ordered Mg0.25Zn0.75Te [P-43m]; HSE06; calculated E_gap 2.30 eV; vs measured: Mg0.25Zn0.75Te (alloy, F-43m): band gap = 2.4 eV (UV-vis-NIR transmittance)
PbGe3C [Imm2]; MACE-MPA-0 (machine-learned potential); heat of formation 0.43 eV/atom
Al2PN [Amm2]; LDA (remark: doubtful: it relaxed to a cell whose proportions differ from the given one's by over 8%); wavenumber of the lowest-lying optical phonon at the Brillouin zone centre (negative if imaginary) -227.1 1/cm
NaFeHfTe4 [Cm]; r2SCAN; heat of formation -0.61 eV/atom
Mg2ZrTiPt4Bi4 [I-4]; SevenNet-l3i5 (machine-learned potential); volume 22.9 Å3/atom
Co2LiSi [Fm-3m]; BEEF-vdW; elastic tensor component C44 128.2 GPa; Hill-averaged Poisson ratio 0.224; polycrystalline longitudinal elastic wave velocity vl 7.294 km/s; S-wave velocity of the polycrystalline material 4.352 km/s; θD from the mean sound velocity 660.1 K
Mn2SbBi [R-3m]; PBEsol+SOC; D(E) averaged from about 0.2 eV below to about 0.2 eV above EF 0.494 states/eV per atom; largest local spin magnetic moment μ_spin 3.854 μ_B; largest absolute orbital contribution to an atom's magnetic moment 0.067 μ_B
Nb5Mo [Cmmm]; HSE06 (remark: doubtful: it includes the strain energy of another functional's geometry); heat of formation -0.04 eV/atom
α-cristobalite GeO2; HSE06; calculated Eg (direct) 5.330 eV; hole effective mass (harmonic mean over directions) 2.662 m0; vs measured: GeO2 (rutile, P42/mnm): band gap = 4.68 eV
C16H12N2O8PtS4 [P-1]; HSE06+D3(BJ) (remark: doubtful: the cell isn't fully relaxed); wavenumber of the lowest-lying optical phonon at the Brillouin zone centre (negative if imaginary) 50.78 1/cm
Ca2W2N5 [C2/m]; PET-OMAD-S (machine-learned potential); heat of formation -0.89 eV/atom
CsCl-type PdAl; HSE06; elastic tensor component C44 85.15 GPa; Hill-averaged Poisson ratio 0.342; polycrystalline longitudinal elastic wave velocity vl 5.606 km/s; S-wave velocity of the polycrystalline material 2.750 km/s; θD from the mean sound velocity 379.5 K